First-principles data

PET-OMat-S (machine-learned potential) gives hexagonal Mn2AlAs3 (P-6m2) an elastic constant C11 of 94.54 GPa, an elastic constant C12 of 40.13 GPa, an elastic constant C13 of 61.99 GPa, an elastic constant C33 of 93.16 GPa and an elastic constant C44 of -18.93 GPa.
HSE06@PBE predicts that a sheet of MgZnPI (+2% uniaxial strain in its plane, at right angles to a shortest lattice vector) has a theoretical band gap of 1.76 eV.
GGA-PBEsol gives Cu2In2S3Se (C2) (remark: doubtful: the gap is so narrow that the bands may be crossed or inverted) a theoretical band gap of 0.03 eV. Experimentally, CuInSe0.5S1.5 (alloy, I-42d) has a band gap of 1.33 eV (film, 295 K, optical transmission).
GW (G₀W₀@PBE) predicts that vacancy-ordered double perovskite Cs2PtCl6 (Fm-3m) (+1% uniaxial strain along [111]) has a theoretical smallest direct gap of 4.387 eV. In the lab, unstrained Cs2PtCl6 (Fm-3m) shows an optical gap of 2.16 eV (powder).
GGA-PBE gives rhombohedral GaAlSb2 (R3m) a bulk modulus of 46 GPa.
DFT-LDA predicts that trigonal WMoN2 (P-3m1) (-1% biaxial strain in the (0001) plane) has a density of states within about 0.2 eV of the Fermi level of 0.417 states/eV per atom and a mean Fermi velocity of 7.727 10⁵ m/s.
vdW-DF-cx predicts that Td-tungsten telluride (+0.75% shear strain between [010] and [100]) has a density of states within about 0.4 eV of the Fermi level of 0.297 states/eV per atom.
rev-vdW-DF2 predicts that hexagonal WVMo2S8 (P-6m2) has a volume of 17.7 Å³/atom.
GGA-PBEsol gives orthorhombic Rb2Zn3GeAs4 (C222) (+2% biaxial strain in the (001) plane, other dimensions held) a theoretical band gap of 0.00 eV.
RPBE gives tetragonal AuCuCo2As2 (P-4m2) a theoretical band gap of 0.00 eV.
LAK gives gamma-silicon nitride (remark: doubtful: it includes the strain energy of another functional's geometry) a formation energy of -1.04 eV/atom. When it is measured, the formation enthalpy is -776 kJ/mol (powder, oxide melt drop solution calorimetry).
rSCAN gives TiZr2Al (Fm-3m) (remark: not the ground state) a magnetic moment of 0.61 μB/atom.
TPSS gives cubic HfZrW4 (F-43m) a theoretical band gap of 0.00 eV.
GGA-PBE gives hexagonal manganese(II) sulfide (MnS) (P63/mmc) (at 15 GPa) a density of states within about 0.2 eV of the Fermi level of 0.415 states/eV per atom, a mean Fermi velocity of 2.670 10⁵ m/s and a largest spin moment on one atom of 2.418 μB. Experimentally, MnS (α, Fm-3m) at ambient pressure has an ordered moment of 5 μB (for Mn, 4.2 K).
DFT-LDA gives GeSi7 (Pm) a theoretical band gap of 0.18 eV.
GGA-PBE gives HInO2 (Pmn21) (-2.4% biaxial strain in the (001) plane) an electron effective mass of 0.24 m_e.